compound  space group  case  method  remark  result  measured
D022 vanadium trialuminide  -  -  DFT-r2SCAN  -  density of states within about 0.2 eV of the Fermi level 0.214 states/eV per atom; mean Fermi velocity 2.029 10⁵ m/s  -
BST 50/50 (BaSrTi2O6)  R3m  substitutional fluorine on the oxygen site (F_O) (5-fold site), site fraction 1/18  DFT-PBEsol  -  substitution energy -0.6 eV  -
thortveitite-type magnesium diarsenate(110) slab  -  15.3 Å thick layer  HSE06@PBE  -  calculated smallest direct gap 5.426 eV  -
Hf2GeSi3N8  Pm  -  HSE06@PBE  -  calculated band gap 3.6 eV  -
ScCu2GaO4  P-3m1  substitutional cadmium on the gallium site (Cd_Ga), site fraction 1/4  RPBE  doubtful: it includes the strain energy of another functional's geometry  substitution energy 2.1 eV  -
wurtzite CuCl  P63mc  -  DFT-PBEsol  -  volume 19 Å³ per atom  volume = 21.25 Å³/atom (diffraction)
Pt2GeSi(010) slab  Pmc2_1  12.0 Å thick layer  DFT-PBEsol  -  density of states within about 0.2 eV of the Fermi level 0.428 states/eV per atom  -
alpha-quartz GeO2  P3221  (0001) surface, 7.5 Å film  HSE06@PBE  -  electron affinity 4.8 eV  -
L11 NiCu  R-3m  (11-20) surface, 7.4 Å film  DFT-r2SCAN  -  work function 4.3 eV  -
NiAs-type nickel monotelluride  -  -  DFT-PBE  doubtful: it includes the strain energy of another functional's geometry  formation energy -0.2 eV per atom  formation enthalpy = -8.52 kcal/mol, or -0.185 eV/atom (NiAs type, 298 K)
Mo  -  (110) film, about 9 Å thick, with W for the outermost Mo  DFT-PBEsol  -  density of states within about 0.2 eV of the Fermi level 0.775 states/eV per atom  -
Sc2GaN3(001) slab  I4/mmm  6.6 Å thick layer  BLYP  -  electron affinity 2.1 eV  -
zinc-blende InP  F-43m  (110) surface, 12.5 Å film  CHGNet 0.3.0 (machine-learned potential)  -  surface energy 0.2 J/m²  surface energy = 0.86 J/m² ((110) face, fracture surface energy)
Hf2ZrTiSi4  Pm  with +4.5% equibiaxial strain parallel to (001) in the ordered crystal's frame  DFT-PBE  -  density of states within about 0.4 eV of the Fermi level 0.336 states/eV per atom  -
CdMnTe2(100) slab  Pmn2_1  6.9 Å thick layer  PBE+U  not the ground state  net magnetic moment 1.2 μB per atom  -
Pd6InPb  P4/mmm  -  DFT-r2SCAN  doubtful  density of states within about 0.4 eV of the Fermi level 0.498 states/eV per atom  -
ZrSn2S6  P-3m1  substitutional tantalum on the zirconium site (Ta_Zr), site fraction 1/4  DFT (LDA)  doubtful  net spin moment of the cell 0.055 μB; largest spin moment on one atom 0.014 μB  -
Ag2NiSn(100) slab  Pmn2_1  9.1 Å thick layer  DFT-PBEsol  doubtful  density of states within about 0.2 eV of the Fermi level 0.561 states/eV per atom  -
WMo2Se6  Cm  free-standing 2D crystal, 2-layer  DFT (LDA)  -  calculated smallest direct gap 1.424 eV  -
Pd3Pt2NiSi2Ge  Pm  -  DFT (LDA)  doubtful: it includes the strain energy of another functional's geometry  energy of mixing from Pd3Pt2NiGe3 and Pd3Pt2NiSi3 in the Pm structure -12.50 meV/atom  -
LiAg  -  (110)-cut slab, t ≈ 11 Å, outermost Li atoms replaced with Mn  DFT-PBE  -  net magnetic moment 0.9 μB per atom  -
indium metal (In)  I4/mmm  (001) surface, 13.5 Å thick layer  DFT-PBEsol  -  density of states within about 0.2 eV of the Fermi level 0.433 states/eV per atom  -
SnSSe  P2_1/m  free-standing 2D crystal, layer number N = 1  PBE+D3(BJ)  -  electron affinity 5.2 eV  -
La2ScInO6  P21/c  -  DFT-r2SCAN  doubtful: it includes the strain energy of another functional's geometry  formation energy -3.4 eV per atom  -